First-principles data

| crystal | space group | system | theory | remark | result | measured |
|---|---|---|---|---|---|---|
| PbSrBrCl3 | Pmn2_1, orthorhombic | wavelength: 1550 | crystal optics for second-harmonic generation (r2SCAN+rVV10's bands, shifted to HSE06's gap) | - | spatial walk-off in the optimum phase-matching direction for SHG of 1550 nm light 0.9 deg; birefringence (λ = 1550 nm) 0.084; minimum phase-matchable second-harmonic wavelength λ_SH 433 nm | - |
| Zr5Si3O | P6_3/mcm, hexagonal | - | r2SCAN | - | formation enthalpy -1.4 eV per atom | - |
| Sb2O3 | Fd-3m, cubic | - | r2SCAN+rVV10 | - | min ω_opt(Γ) 64 cm^-1; highest Γ-point phonon frequency including LO–TO splitting 789 cm^-1 | - |
| Zn2SrSb2 | P-3m1, trigonal | - | HSE06 | - | theoretical VBM–CBM gap 0.4 eV | band gap 0.27 eV (polycrystal, thermal gap from the Seebeck maximum) |
| AgAsS2 | C2/c | - | HSE06 | - | theoretical smallest direct band-gap energy E_g,dir 1.31 eV | AgAsS2 (phase not stated): smallest direct gap 2.14 eV (293 K, photoconductivity spectral maximum) |
| Ba3Cu2CN4 | P-4m2, tetragonal | - | r2SCAN | - | magnetic moment 0.0 μB/atom | - |
| RuZr6Te2 | P-62m, hexagonal | wavelength: 633, thickness: 10 | r2SCAN, from the optical spectrum | - | intraband plasma frequency 3.52 eV | - |
| BaNaAs | P-62m, hexagonal | - | an independent-particle absorption spectrum (r2SCAN+rVV10, shifted to HSE06's gap) | - | high-frequency dielectric constant ε_∞ in the independent-particle approximation 7.84; static birefringence Δn (IPA) 0.003; static refractive index in the independent-particle approximation 2.80; polarization anisotropy of the absorption onset 0.31 eV; theoretical absorption onset relative to the band gap 0.24 eV | - |
| Tc2LuSi2 | I4/mmm, tetragonal | - | r2SCAN | the magnetic order is undecided | magnetic moment 0.1 μB/atom | - |
| CsPd2As2 | C2/m | - | PBEsol | - | square-wire resistivity ρ (w = 8 nm, T = 300 K) 35.5 micro-ohm cm | - |
| Tl2O3 | Pbcn, orthorhombic | - | r2SCAN | - | formation enthalpy -0.8 eV per atom | Tl2O3 (Ia-3): formation enthalpy -390.6 kJ/mol (298 K) |
| Nb2B2C | R-3m, rhombohedral | - | isotropic Eliashberg theory in PBEsol | - | superconducting critical temperature T_c from the isotropic Eliashberg equations 10.1 K | - |